Simulation summary

Task: estimate the DFT (PBEsol) result for the Nb-Ir compound Nb3Ir (Pm-3n, no. 223) (+2.4% (111) biaxial strain, out-of-plane dimension fixed).
Answer: density of states within about 0.2 eV of the Fermi level 0.689 states/eV per atom, energy relative to the unstrained cell 29.47 meV/atom and mean in-plane stress, positive in tension 11.38 GPa

Experimentally, SrAu2 (Imma) has a volume of 24.15 Å³/atom (diffraction).
Task: estimate the DFT (PBEsol) result for SrAu2 (P6/mmm).
Answer: volume 24.7 Å³/atom

Task: estimate the DFT (PBEsol) result for cesium thallium chloride (Cs2TlCl5) (I4mm, no. 107).
Answer: energy of formation -1.46 eV/atom

Q: What does DFT (r2SCAN) give for beryllium cobalt silicide (BeCo2Si) (P4/mmm, no. 123)?
A: The lowest optical phonon at the zone centre (negative if imaginary) is 205.2 cm⁻¹.